Simulation summary

formula & space group & case & experiment & theory & remark & result \\
\hline
Sr$_{2}$BiI & R-3m, rhombohedral & (11-20) surface, t$_{film}$ = 4.9 Å & - & HSE06 hybrid DFT & - & CBM depth below vacuum 2.49 eV \\
Ta$_{4}$W$_{4}$Mo$_{3}$ & C2/m, monoclinic & - & - & EAM (force field) & without LO-TO splitting & highest phonon wavenumber at q = 0 (without LO–TO splitting) 240 1/cm \\
AlIn$_{2}$B$_{3}$P$_{3}$Sb$_{3}$ & P31m, trigonal & - & - & r2SCAN meta-GGA & - & volume per atom 21.0 A^3/atom \\
ScMnGe & I4/mmm, tetragonal & - & - & HSE06 hybrid DFT & doubtful: the cells may be in different spin or electronic states, so their differences needn't come from the stated change & total magnetic moment per atom 1.16 μ_B/atom \\
Co$_{2}$Pt$_{2}$Ni$_{3}$ & R3m, rhombohedral & (11-20) surface, t$_{film}$ = 6.5 Å & - & EAM (force field) & - & surface energy σ 2.39 J/m² \\
Na$_{2}$Nb$_{2}$Se$_{3}$S & P3m1, trigonal & - & - & mTASK & - & conduction-band effective mass 0.48 m_e \\
TiNb$_{4}$ & C2/m, monoclinic & (001) surface, t$_{film}$ = 8.3 Å & - & N12 & doubtful: it includes the strain energy of another functional's geometry & surface energy σ 2.73 J/m² \\
TaMoReS$_{6}$ & Cm, monoclinic & isolated sheet, 1-layer slab & - & HSE06+D3 & - & calculated band-gap energy 1.72 eV \\
Hf$_{3}$Zr$_{2}$CN$_{4}$ & C2/m, monoclinic & Pb incorporated on the Zr sublattice, site fraction 1/6 & - & r2SCAN+rVV10 & - & energy of substitution 7.14 eV \\
Ir2PdGa3 & P4/mmm & (110) surface, 10.3 Å film & - & HISS & - & calculated band-gap energy 0.00 eV \\
HfNi$_{2}$Si$_{3}$ & C2/m, monoclinic & neutral C interstitial, calculated in a cell of 48 atoms & - & HSE06 hybrid DFT & - & DOS within ~0.4 eV of E$_{F}$ 0.247 states/eV per atom \\
Hf$_{3}$ZrTiSe$_{10}$ & Cm, monoclinic & - & - & HSE06+D3 & - & calculated direct band gap 0.961 eV \\
SrCaZnPAs & Cmc2$_{1}$, orthorhombic & neutral missing P atom, 30 atoms per supercell, pure elements as reference & - & PET-OMat-S+D3(BJ) (machine-learned potential) & - & E$_{f}$ 3.19 eV \\
MgLa$_{2}$IrO$_{6}$ & P2$_{1}$/c, monoclinic & (010) surface, t$_{film}$ = 5.6 Å & - & r2SCAN meta-GGA & - & CBM depth below vacuum 4.09 eV \\
W$_{2}$PtPd$_{3}$ & - & (110)-oriented film, thickness ≈ 9 Å, indices referred to the ordered cell & - & optB86b-vdW & - & DOS within ~0.2 eV of E$_{F}$ 0.599 states/eV per atom \\
LiCrSe$_{2}$ & P-3m1, trigonal & (10-10) surface, t$_{film}$ = 9.5 Å & - & HISS & - & total magnetic moment per atom 0.75 μ_B/atom \\
ferroelectric lithium tantalate & R3c, rhombohedral & Co incorporated on the Ta sublattice, site fraction 1/8 & undoped LiTaO3 (R3c): band gap = 4.7 eV & B1WC & doubtful & calculated largest spacing between adjacent energy levels near the Fermi level 1.535 eV; calculated energy separation between the highest filled and lowest empty states 1.535 eV \\
Sb$_{4}$STe$_{5}$ & Pm, monoclinic & - & - & DFT-LDA & - & calculated largest spacing between adjacent energy levels near the Fermi level 0.251 eV; calculated energy separation between the highest filled and lowest empty states 0.251 eV \\
UFeSi & Pnma, orthorhombic & (010) surface, t$_{film}$ = 7.7 Å & - & SOGGA & - & DOS within ~0.2 eV of E$_{F}$ 1.612 states/eV per atom \\
VMo$_{2}$CrN$_{4}$ & P3m1, trigonal & (11-20) surface, t$_{film}$ = 4.2 Å & - & HSE06 hybrid DFT & - & WF 4.07 eV \\
SrAg$_{9}$Zn$_{3}$ & P-1, triclinic & neutral Sr self-interstitial, calculated in a cell of 26 atoms & - & r2SCAN meta-GGA & - & displacement d$_{max}$ of the most displaced host atom 2.728 angstrom \\
Fe$_{3}$Si$_{4}$ & C2/m, monoclinic & (010) surface, t$_{film}$ = 5.4 Å & - & GGA-PBEsol & - & DOS within ~0.2 eV of E$_{F}$ 0.871 states/eV per atom; spin polarization near the Fermi level -9.52 %; largest on-site spin moment 1.858 Bohr magnetons \\
TaNb$_{3}$Mo$_{4}$ & P2/m, monoclinic & - & - & GGA-PBEsol & - & volume per atom 16.3 A^3/atom \\
Cs2TcBr4I2 & I4/mmm & neutral Tc vacancy, 36-atom cell, from the pure elements & - & r2SCAN+SOC & doubtful: it includes the strain energy of another functional's geometry & E$_{f}$ 2.90 eV \\
ilmenite-type lithium niobate & - & Sb incorporated on the Nb sublattice, site fraction 1/8 & undoped LiNbO3 (phase not stated): band gap = 4.19 eV (6 K, indirect, optical absorption) & GGA-PBEsol & - & calculated largest spacing between adjacent energy levels near the Fermi level 3.540 eV; calculated energy separation between the highest filled and lowest empty states 3.540 eV \\
Ba$_{3}$Fe$_{2}$O$_{5}$Te & P4/mmm, tetragonal & neutral Ba self-interstitial, calculated in a cell of 33 atoms & - & r2SCAN meta-GGA & not the ground state & DOS within ~0.4 eV of E$_{F}$ 0.178 states/eV per atom; spin polarization near the Fermi level -41.98 %; total spin moment per cell 27.75 Bohr magnetons; largest on-site spin moment 3.850 Bohr magnetons \\
Sn4GeTe5 & I4 & - & Sn0.8Ge0.2Te (alloy, Fm-3m): bulk modulus = 36.89 GPa (diamond-anvil synchrotron X-ray diffraction at room temperature) & GGA-PBEsol & - & bulk modulus K 44 GPa \\
MgLa$_{2}$Zn$_{3}$Al$_{4}$ & P-4m2, tetragonal & neutral missing Zn atom (4-fold site), 30 atoms per supercell, pure elements as reference & - & PBEsol+D3(BJ) & doubtful: it includes the strain energy of another functional's geometry & E$_{f}$ 2.42 eV \\
Y2ZrAs3 & I4/mmm & (110) surface, 11.2 Å film & - & HISS & - & DOS within ~0.2 eV of E$_{F}$ 0.237 states/eV per atom \\
La$_{5}$PbSiO$_{12}$ & C2, monoclinic & - & - & r2SCAN meta-GGA & - & volume per atom 15.4 A^3/atom \\
NbV2C2 & R-3m & (11-20) surface, 9.0 Å film & - & GGA-PBEsol & - & WF 3.74 eV \\
Rb$_{2}$CaCl$_{2}$I$_{2}$ & I4/mmm, tetragonal & (100) surface, t$_{film}$ = 13.3 Å & - & GGA-PBEsol & - & ionisation energy 5.46 eV \\